DFT results

With r2SCAN, we obtain for YAlF6 in Fm-3m a calculated energy gap of 8.17 eV.

Calculations on monoclinic (NH4)2Fe(C2O4)Cl3·2H2O in P21/m, no. 11 with r2SCAN+U+rVV10 yield a cell volume per atom of 11.2 Å^3/atom. Experimentally, it has a volume of 10.74 Å³/atom (293 K, diffraction).

Calculations on tetragonal TlAg2AsO4 in I-42m, no. 121 with r2SCAN yield a DOS effective mass m_d* of the conduction band of 1.5 m₀, an effective density of states in the conduction band at 300 K of 4.5e+19 cm⁻³, an energy distance from the lowest conduction band to the next of 2.15 eV, an effective mass of a hole (m*_h) of 1.4 m₀, a m_h* (DOS) of 1.4 m₀ and an effective density of states at the valence band edge at 300 K of 4.2e+19 cm⁻³.

With HSE06, we obtain for tetragonal Cs4FeSe4 in P42/nmc, no. 137 a calculated energy gap of 0.46 eV.

With r2SCAN, we obtain for tetragonal ScRu2Ga in P4/mmm, no. 123 an unscreened Drude plasma energy of 5.94 eV, a minimum Drude plasma frequency over polarization directions of 5.46 eV, a first (lowest) plasmon energy of 14.61 eV, a solar energy absorption of an opaque layer of 43 %, a daylight transmittance of a 10 nm film of 31 % and a spectral width of the hyperbolic regime of 0.00 eV.

With r2SCAN, we obtain for MgInGaO4 in R3m a modulus of rigidity of 66.9 GPa, a Young's modulus of 177 GPa, a Poisson's ratio (μ) of 0.32, a density ρ of 5.58 g/cm3, a bulk modulus of 169 GPa and a universal anisotropy index (5G_V/G_R + K_V/K_R − 6) of 0.18.

Calculations on tetragonal Zr4InSn in P4/mcc, no. 124 with r2SCAN yield a lightness in the CIE L*a*b* color space of 77, a CIE a* of -3, a b* value of 6 and a CIELAB chroma of 7.

With r2SCAN, we obtain for rhombohedral YSc2Zn9 in R-3m, no. 166 an interband contribution to ε_2 at 3 eV of 13 and an interband contribution to ε_2 at 5 eV of 11.

With r2SCAN, we obtain for K3GdSi2O7 in P63/mcm a DOS effective mass m_d* of the conduction band of 0.55 m₀, an effective density of states in the conduction band at 300 K of 1e+19 cm⁻³, an energy difference from the first conduction band to the next with the same spin of 0.29 eV, a separation between the spin-up and spin-down conduction band minima of 0.01 eV, an effective mass of a hole (m*_h) of 2.7 m₀ and a m_h* (DOS) of 2.3 m₀.

Calculations on BaRhPtSn2 in P4/nmm with r2SCAN yield a plasma frequency ω_p of 3.61 eV, an RMS Fermi velocity of 4.36 ×10⁵ m/s, a λ × ρ_0 of 18.2 ×10⁻¹⁶ Ω m², a min. plasma freq. of 2.38 eV, a maximum plasma frequency of 4.09 eV and a resistivity–mean free path product along the best axis of 14.1 ×10⁻¹⁶ Ω m².

With r2SCAN, we obtain for hexagonal Y3AuAl3Sn2 in P-62m, no. 189 a bulk modulus B_0 of 79 GPa.

Calculations on monoclinic Rb2TiSb2Se6 in C2/m, no. 12 with r2SCAN+rVV10 yield an E(VB) − E(VB−1) of 1.24 eV.